First-principles data

crystal; symmetry; method; bulk modulus [GPa]; measured
Ni2Rh2Zn; #12; r²SCAN; 206; -
antifluorite Mg2Ge; -; r²SCAN; 56; bulk modulus = 54.6 GPa (single crystal, from measured single-crystal elastic constants)
VNi4Pt3; #139; r²SCAN; 225; -
RbBa2(N3)5; P2/c; r²SCAN; 33; -